Simulation summary

Al5PAs4 in I-4 | HSE06@PBE | calculated direct gap Eg,dir: 2.562 eV
GaAlNP in R3m, (112̄0) surface plane, film thickness 8.7 Å | r²SCAN | calculated direct gap Eg,dir: 0.611 eV
melilite-type La₂Si₃N₄O₃, (1 0 0) surface plane, film thickness 11.7 Å | GGA-PBE | calculated direct gap Eg,dir: 2.059 eV
W₂S₃Se in Cm | rev-vdW-DF2 | calculated direct gap Eg,dir: 1.570 eV
TlVC₂ (thallium vanadium carbide) in R3m, (112̄0) surface plane, film thickness 5.2 Å | GGA-PBE | calculated direct gap Eg,dir: 0.422 eV
Mg₂ZnO₃ (magnesium zinc oxide) in I4/mmm | PBE0@PBE | calculated direct gap Eg,dir: 5.777 eV
SnGeSeTe in Pm | HSE06@PBE | calculated direct gap Eg,dir: 0.964 eV
SnO₂ (tin oxide) in P3₂21, (0001) surface plane, film thickness 8.3 Å | HSE06@PBE | calculated direct gap Eg,dir: 3.437 eV [lab value: bulk SnO2 (P42/mnm): band gap 3.3 eV (powder, diffuse-reflectance absorption edge)]